Formula & Symmetry & System & Method & Remark & Result & experiment \\
\hline
K2NiF4-type dipotassium manganese tetrafluoride & - & [110] axis strained uniaxially by -1.5% & GGA-PBEsol & - & largest atomic spin magnetic moment 4.375 μ_B; strain energy 0.638 meV/atom; σ (uniaxial, tension positive) -0.655 GPa & unstrained K2MnF4 (K2NiF4 type, I4/mmm): ordered moment 4.54 μB (single crystal, for Mn, 4.2 K, neutron scattering) \\
EuSrHfZrO$_6$ & No. 216 & P = 2 GPa & GGA-PBE & - & largest atomic spin magnetic moment 6.658 μ_B & - \\
K$_3$Fe$_2$ZnF$_9$ & No. 123 & - & r²SCAN & - & largest atomic spin magnetic moment 3.700 μ_B & - \\
Mg$_{15}$V$_{11}$InPb$_2$ & No. 8 & - & GGA-PBE & - & largest atomic spin magnetic moment 2.170 μ_B & - \\
NdBi2O4Br & P4/mmm & - & LDA & - & largest atomic spin magnetic moment 3.138 μ_B & - \\
MgNi2O3 & P-3m1 & - & PBEsol0 & - & largest atomic spin magnetic moment 1.705 μ_B & - \\
La$_4$MnOS$_6$ & No. 186 & - & LDA & not the ground state & largest atomic spin magnetic moment 4.527 μ_B & - \\
MnNiCl$_2$I$_2$ & No. 8 & - & r2SCAN+rVV10 & - & largest atomic spin magnetic moment 4.473 μ_B & - \\
sodium cobalt oxide & No. 59 & [001] axis strained uniaxially by -1% & GGA-PBE & - & largest atomic spin magnetic moment 1.593 μ_B; strain energy 0.623 meV/atom; σ (uniaxial, tension positive) -1.686 GPa & - \\
Na$_2$CoGeO$_4$ & No. 31 & magnetic moments reversed on every other (001) plane & mBJ & - & largest atomic spin magnetic moment 2.773 μ_B & Na2CoGeO4 (phase not stated): ordered moment 3 μB (for Co, 1.2 K) \\
Zr$_2$FeSe$_2$S$_2$ & No. 8 & +1% equibiaxial strain in (001) & GGA-PBEsol & - & largest atomic spin magnetic moment 2.185 μ_B & - \\
Ni2SiO4 & Fd-3m & -1.2% biaxial strain in the (111) plane & AM05 & - & largest atomic spin magnetic moment 1.552 μ_B & Ni2SiO4 (Pnma): ordered moment 2.08 μB (for Ni, the larger of two sites' moments, at 2 K, by neutron diffraction, on a powder) \\